| formula | space group | system | theory | remark | result | measured |
|---|---|---|---|---|---|---|
| Mg₂Ni₃Ga | R3̄m, rhombohedral | under uniaxial strain of +1.5% in the [11̄00] direction | GGA-PBEsol | - | lattice constant a 5.010 Å; c-axis lattice parameter 11.33 Å; density ρ 6.012 g cm⁻³; nearest-neighbor distance averaged over all atoms 2.506 Å; shortest center-to-vertex distance in the Ni coordination polyhedron 2.373 Å; longest center-to-vertex distance in the Ni coordination polyhedron 2.879 Å | - |
| Nb₄ZrN₅ | R3̄m, rhombohedral | - | r²SCAN | - | near-Fermi-level density of states (DOS, window half-width ≈ 0.2 eV) 0.416 states/eV per atom | - |
| Bi₅SbSe₂Te₇ | P3m1, trigonal | (0001) in-plane biaxial strain of +0.5% | rVV10 | - | volume 34.5 A^3/atom | - |
| SnGe₃S₄ | Pm, monoclinic | - | SevenNet-l3i5 (machine-learned potential) | doubtful: it includes the strain energy of another functional's geometry | E_f -0.30 eV/atom | - |
| NbMoN2 | R-3m | - | GGA-PBE | without LO-TO splitting | maximum zone-center phonon frequency (no LO-TO splitting) 523 1/cm | - |
| ZnHgSeTe | R3m, rhombohedral | - | GGA-PBE | - | volume 30.0 A^3/atom | - |
| YLuAl₂O₆ | P3̄m1, trigonal | (101̄0) in-plane biaxial strain of +0.8% | AM05 | - | computed E_g (direct) 3.772 eV | - |
| Ge3Zr2TiO9 | Amm2 | - | GGA-PBE | - | computed energy gap 2.45 eV | - |
| CuAu-ordered Ga₂AsSb | P4̄m2, tetragonal | - | GGA-PBE | - | E_f -0.23 eV/atom | - |
| Pb₂SbF | P4/mmm, tetragonal | - | SevenNet-0 (machine-learned potential) | - | VRH shear modulus G 12.33 GPa; modulus of elasticity (Hill average) 33.97 GPa; elastic stiffness constant C11 81.35 GPa; elastic stiffness constant C12 53.08 GPa; elastic stiffness constant C13 31.85 GPa; elastic stiffness constant C33 48.25 GPa | - |
| CsLiBi2O6 | R3 | - | r²SCAN | doubtful: it includes the strain energy of another functional's geometry | E_f -1.12 eV/atom | - |
| bcc Fe | - | - | r²SCAN | - | total magnetic moment per atom 2.53 Bohr magnetons per atom | saturation moment per atom 2.2 μB (bcc) |
| TaSiC₂ | P6₃mc, hexagonal | - | GGA-PBEsol | - | volume 12.2 A^3/atom | - |
| Nb2O5 | Cmmm | -2.4% uniaxial strain along [100] | GGA-PBE | - | lattice constant a 3.759 Å; b 13.38 Å; c-axis lattice parameter 3.886 Å; density ρ 4.519 g cm⁻³; nearest-neighbor distance averaged over all atoms 1.936 Å; shortest center-to-vertex distance in the Nb coordination polyhedron 1.910 Å | unstrained Nb2O5 (phase not stated): density 4.47 g/cm³ (given as specific gravity) |
| Fe₂AuNi | P2/m, monoclinic | - | optB88-vdW | - | near-Fermi-level density of states (DOS, window half-width ≈ 0.2 eV) 0.884 states/eV per atom; average band velocity magnitude at E_F 3.341 10⁵ m/s; degree of spin polarisation around E_F -63.14 %; largest on-site spin moment 2.705 μ_B | - |
| Ba3Fe2O5F2 | I4/mmm | - | PBE+U | - | lattice constant a 4.005 Å; c-axis lattice parameter 22.93 Å | - |
| VSnS₄ | P3m1, trigonal | (0001) in-plane biaxial strain of +1% | HSE | - | largest on-site spin moment 1.299 μ_B | - |
| Hf₃ZrC₂N₂ | C2/m, monoclinic | - | GGA-PBE | - | near-Fermi-level density of states (DOS, window half-width ≈ 0.2 eV) 0.239 states/eV per atom | - |
| Sc3SbTe6 | - | sheet | GGA-PBEsol | - | nearest-neighbor distance averaged over all atoms 2.853 Å; vertical distance between the top and bottom atoms 6.998 Å; lattice constant a 4.107 Å; b 7.162 Å; ⟨d⟩ from the Sc site to its 6 NNs 2.917 Å | - |
| Cs2ClBr | P4/mmm | +3.6% biaxial strain in the (001) plane | HSE | - | computed E_g (direct) 5.724 eV | - |
| Ge2SbGaTe5 | P3m1 | +1.6% biaxial strain in the (0001) plane | rev-vdW-DF2 | - | lattice constant a 4.262 Å; c-axis lattice parameter 16.45 Å; density ρ 6.255 g cm⁻³; nearest-neighbor distance averaged over all atoms 2.944 Å; shortest center-to-vertex distance in the Te coordination polyhedron 2.806 Å; longest center-to-vertex distance in the Te coordination polyhedron 3.203 Å | - |
| PbFI | P4/nmm, tetragonal | - | WC | doubtful: it relaxed to a cell whose proportions differ from the given one's by over 8% | computed energy gap 1.75 eV | - |
| Cd5Hg5S2Se8 | Cm | - | PET-MAD-S 1.6 (machine-learned potential) | - | bulk elastic modulus 49 GPa | - |
| La₂FeAlO₆ | P4/mmm, tetragonal | - | CHGNet 0.3.0 (machine-learned potential) | - | lowest zone-center optical phonon frequency (negative if imaginary) -89.08 1/cm | - |